DFT results

tetragonal lanthanum iron arsenide oxide
functional: DFT-r2SCAN
density: 6.48 g/cm³
energy above competing phases: -93 meV/atom
cohesive energy: 5.59 eV/atom

KCuCoS2 (space group Cccm)
functional: DFT-r2SCAN
volume: 19.6 Å³ per atom

trigonal NiOsCu2Al6 (space group P3m1)
functional: DFT-r2SCAN
net moment: 0.00 μB per atom

orthorhombic Li6CCl2 (space group Immm)
functional: DFT-HSE06
calculated band gap: 1.36 eV

trigonal Li5Zn6Sc3S13 (space group P3m1), anion: S
functional: DFT-r2SCAN
energy of hydrolysis to H2S: -0.54 eV per H₂O

tetragonal lithium vanadyl silicate (Li2VSiO5) (space group P4/nmm)
functional: DFT-PBE
largest atomic moment: 0.67 μB
magnetisation: 0.00 T
lead of parallel spins over the best other order: -2 meV per magnetic atom
experiment: ordered moment = 0.55 μB (powder, for V, 1.5 K, polarised neutron diffraction)

tetragonal triberyllium diphosphide (Be3P2) (space group P42/nmc)
functional: HSEsol
net moment: 0.00 μB per atom

monoclinic Li2Cu2F7 (space group Cc)
functional: DFT-r2SCAN
largest atomic moment: 1.02 μB
magnetisation: 0.00 T
lead of parallel spins over the best other order: -17.6 meV per magnetic atom

orthorhombic Mn3NiPd2As3 (space group Amm2)
functional: DFT-r2SCAN
energy of formation: -0.42 eV per atom

trigonal Gd3C2F (space group P-3m1)
functional: DFT-r2SCAN
remark: the magnetic order is undecided
largest atomic moment: 6.99 μB
magnetisation: 2.36 T
size of the spin polarisation at Fermi level: 100 %
lead of parallel spins over the best other order: -6 meV per magnetic atom

monoclinic AlThTaO6 (space group Cm)
functional: DFT-r2SCAN
density: 7.62 g/cm³
energy above competing phases: 53 meV/atom
cohesive energy: 7.32 eV/atom

rhombohedral lithium indate (LiInO2) (space group R-3m)
functional: r2SCAN+U
density: 5.86 g/cm³